Calculated properties

compound  space group  case  experiment  method  remark  top optical phonon [cm-1]
N2SnTi4Zn  #187  -  -  PET-OMAD-S (machine-learned potential)  without LO-TO splitting  593
Ru3Rh  P-6m2  -1% biaxial strain in the (0001) plane  -  PET-MAD-S 1.6 (machine-learned potential)  without LO-TO splitting  239
InSn  #194  (11-20) plane strained biaxially by -1%  -  PBE+D3(BJ)  without LO-TO splitting  126
Ag6AlSb  #25  -  -  PET-OMAD-S (machine-learned potential)  without LO-TO splitting  209
BN  -  ultrathin sheet, ε_biax = +1.6% in plane  -  Tersoff (force field)  without LO-TO splitting  1567
H4InLi4  #87  -  -  PET-OMat-S (machine-learned potential)  without LO-TO splitting  1088
LaLuO3  #156  -  -  MACE-MPA-0+D3(BJ) (machine-learned potential)  without LO-TO splitting  548
WC-type NNb  #187  uniaxially strained by -0.5% along [0001]  -  LDA  without LO-TO splitting  568
LiNZn  #216  -  -  PBEsol  without LO-TO splitting  483
Li2S6TaV  #146  -  -  PET-OMAD-S (machine-learned potential)  without LO-TO splitting  440
AlInSb2  #115  -  -  PBE  without LO-TO splitting  302
GaN8Sc5Y2  #123  -  -  PBEsol  without LO-TO splitting  631
C2HfTa  #123  -  -  LDA  without LO-TO splitting  659
Mg2SnGeO6  R3  -  -  SevenNet-0 (machine-learned potential)  without LO-TO splitting  628
hexagonal La2O3  P-3m1  -1.5% uniaxial strain along [1-100]  unstrained La2O3 (P-3m1): highest zone-centre phonon 408 cm⁻¹ (single crystal, Raman spectroscopy)  PBEsol  without LO-TO splitting  440
PbHfO2S  P4/mmm  at 3 GPa  -  PET-OMat-S (machine-learned potential)  without LO-TO splitting  495
HfO8Ti3  #71  -  -  MACE-MPA-0 (machine-learned potential)  without LO-TO splitting  766
NiSi2  Fm-3m  -2.4% uniaxial strain along [001]  -  PET-OMAD-S (machine-learned potential)  without LO-TO splitting  346
InN6Sc2Y3  #156  -  -  PET-OMAD-S (machine-learned potential)  without LO-TO splitting  596
TiP-type AsZr  #194  -  -  r2SCAN  without LO-TO splitting  260
AlAuCu2  #225  at 7.5 GPa  -  PBE  without LO-TO splitting  249
Li2TaNbS6  R3  -  -  SevenNet-l3i5 (machine-learned potential)  without LO-TO splitting  436
Mo2SeTe3  #156  -  -  r²SCAN+rVV10  without LO-TO splitting  318
GePbC2  P-6m2  -  -  rev-vdW-DF2  without LO-TO splitting  769
GeO4Sn  #65  -  -  r2SCAN  without LO-TO splitting  808
LiPPb  #131  -  -  PBEsol  without LO-TO splitting  591
Al2GaIn5N6Sb2  #6  -  -  PET-MAD-S 1.6 (machine-learned potential)  without LO-TO splitting  728
Hf3Se8Zr  #25  -  -  SevenNet-0 (machine-learned potential)  without LO-TO splitting  190
TiMoN  I-4m2  -  -  PET-MAD-S 1.6 (machine-learned potential)  without LO-TO splitting  709
Br2CsIPb  #47  -  -  PET-MAD-S 1.6 (machine-learned potential)  without LO-TO splitting  136
Al2Ga4P3Sb3  #25  -  -  MACE-MPA-0+D3(BJ) (machine-learned potential)  without LO-TO splitting  407
ClPZr  #156  (0001) plane strained biaxially by +2.4%  -  PBE+D3(BJ)  without LO-TO splitting  340